Computed values

| Compound | Symmetry | System | Method | Remark | Result | observed |
|---|---|---|---|---|---|---|
| Sr2TeCl2 | P-3m1 | - | r²SCAN+rVV10 | - | electron effective mass m* 0.53 m_0 | - |
| Ga3Nb4 | P6/mmm | under uniaxial strain of -0.5% in the [1-100] direction | PET-OMAD-S (machine-learned potential) | - | atomic volume 16 A^3/atom | - |
| TlInB2O6 | R-3 | -3% biaxial strain in the (11-20) plane | r2SCAN | - | lattice parameter c 15.34 Å; calculated density 6.800 g cm⁻³; ⟨dNN⟩ 1.528 Å; smallest first-neighbour distance of indium 2.108 Å; longest In–X distance (X = first-shell neighbor) 2.178 Å; lattice strain Δd/d0 of the (11-20) planes 2.728 % | - |
| Al3Ga2NiLu3 | P-62m | - | SevenNet-l3i5 (machine-learned potential) | - | G_Hill 35.10 GPa; VRH Young's modulus 92.99 GPa; C11 131.9 GPa; C12 70.48 GPa; C13 68.42 GPa; C33 118.0 GPa | - |
| K4CdCl6 (potassium hexachlorocadmate) | R-3c | under biaxial strain of -3% in the (0001) plane | MACE-MPA-0 (machine-learned potential) | - | atomic volume 29 A^3/atom | unstrained K4CdCl6 (R-3c): volume 27.64 Å³/atom (diffraction) |
| Pt4LaBa | F-43m | - | optPBE-vdW | - | atomic volume 21 A^3/atom | - |
| Hf2ZrSe3Te3 | P3m1 | - | MS1 | - | electronic density of states near the Fermi level (within about 0.2 eV) 0.197 states/eV per atom | - |
| Co4SrBaC4 | I422 | - | HSE06 | - | calculated band gap Eg 0.0 eV | - |
| C4O2Se4 | P21/c | +0.75% biaxial strain in the (010) plane | r²SCAN+D3(BJ) | - | atomic volume 19 A^3/atom | - |
| AuIr3Y4 | P4/mmm | - | rSCAN | - | calculated band gap Eg 0.0 eV | - |
| Pb2SiC | R3m | under 1.5 GPa pressure | HISS | - | calculated band gap Eg 0.0 eV | - |
| Al4Co2NbTa | P-4m2 | - | LAK | doubtful: it includes the strain energy of another functional's geometry | ΔEf -0.1 eV per atom | - |
| Mn2GdSi2 | I4/mmm | - | r2SCAN | - | electronic density of states near the Fermi level (within about 0.2 eV) 0.599 states/eV per atom; spin polarization ratio near the Fermi energy -30.74 %; largest single-site spin moment (m_max) 6.776 μ_B | - |
| Zr6In2N | P4/mmm | on the lattice of Ti6In2N | PBEsol | - | electronic density of states near the Fermi level (within about 0.2 eV) 0.808 states/eV per atom | - |
| Ga3V2Ti | Cmmm | - | r²SCAN+D3(BJ) | - | atomic volume 14 A^3/atom | - |
| AlAuTi2 | I4/mmm | at the lattice parameters of Hf2AuAl | PBEsol+DMFT | - | long-time d-shell moment in the paramagnet (maximum over sites) 0.574 μ_B; maximum instantaneous local moment of a d shell 1.731 μ_B; m*/m_band 1.626 | - |
| Cu3Ba2O5 | Cmmm | - | vdW-DF3-opt2 | - | atomic volume 15 A^3/atom | - |
| AgCuBa4Si6 | Fmm2 | - | r2SCAN | - | calculated band gap Eg 0.0 eV | - |
| Mg5S3Se2 | Immm | - | PBEsol | - | hole effective mass mh* harmonically averaged over directions 0.566 m_0; G_Hill 50.04 GPa; VRH Young's modulus 121.9 GPa; polycrystalline Poisson's ratio ν (Hill average) 0.218; speed of sound (longitudinal, polycrystalline) 6.421 km s⁻¹ | - |
| ordered Sn0.5Ge0.5 | Amm2 | under uniaxial strain of -0.5% in the [100] direction | PBEsol | doubtful | strain energy 0.306 meV atom⁻¹ | - |
| Pd3CaGe | Imma | - | PBEsol | - | atomic volume 18 A^3/atom | - |
| InPd4Sn | Cmmm | - | PET-OMat-S (machine-learned potential) | - | atomic volume 17 A^3/atom | - |
| TlGeBiI6 | P312 | - | PBEsol | - | ΔEf -0.6 eV per atom | - |
| Sn2NiMgO6 | R3 | ferromagnetic order | HSE06 | - | calculated band gap Eg 3.6 eV | - |
| AlRh2Nb2Sb | I-42d | - | LDA | doubtful: it includes the strain energy of another functional's geometry | ΔEf -0.5 eV per atom | - |
| Zr2Al3Ni | R-3m | on the lattice of Zr2Fe3Ni | BEEF-vdW | - | calculated band gap Eg 0.0 eV | - |
| NiFr2F6 | Fm-3m | under biaxial strain of +0.75% in the (001) plane | PBEsol | - | atomic volume 20 A^3/atom | - |
| InPd6Mn | Cmmm | - | MACE-MPA-0 (machine-learned potential) | - | bulk modulus B 137 GPa | - |
| InFe4BaO7 | F-43m | - | r2SCAN | not the ground state | ΔEf -1.8 eV per atom | - |
| Au3Fe2Ge | P6_3/mmc | - | r2SCAN | - | electronic density of states near the Fermi level (within about 0.4 eV) 0.664 states/eV per atom; spin polarization ratio near the Fermi energy -62.52 %; largest single-site spin moment (m_max) 3.284 μ_B | - |
| ZnSn3O4 | Amm2 | - | rVV10 | - | ΔEf -1.4 eV per atom | - |
| Bi2Ba2S7 | Imma | - | MACE-MPA-0 (machine-learned potential) | - | lowest optical-branch frequency at the BZ center (negative for an imaginary mode) -179.7 cm^-1 | - |